Experimentally, YFe3 (R-3m) has an ordered moment of 1.77 μB (polycrystal, for Fe, 2 K, mean over Fe sites). When rhombohedral YFe$_{3}$ (R-3m) is calculated with r2SCAN, the site-resolved spin magnetic moment of Y is 0.52 μ_B and the site-resolved spin magnetic moment of Fe is 2.70 μ_B.